Computed values

| Compound | Symmetry | System | Method | V/N [A^3/atom] | lab value |
|---|---|---|---|---|---|
| rhombohedral NaNbO<sub>3</sub> | R3c, No. 161 | -0.75% uniaxial strain parallel to [0001] | SevenNet-0 (machine-learned potential) | 12.5 | unstrained NaNbO3 (R3c): volume 11.93 Å³/atom (84 K, diffraction) |
| rhombohedral ScAlO<sub>3</sub> | R3c, No. 161 | under biaxial strain of +3% in the (0001) plane | MACE-MPA-0 (machine-learned potential) | 10.4 | unstrained ScAlO3 (Pnma): volume 9.30 Å³/atom (diffraction) |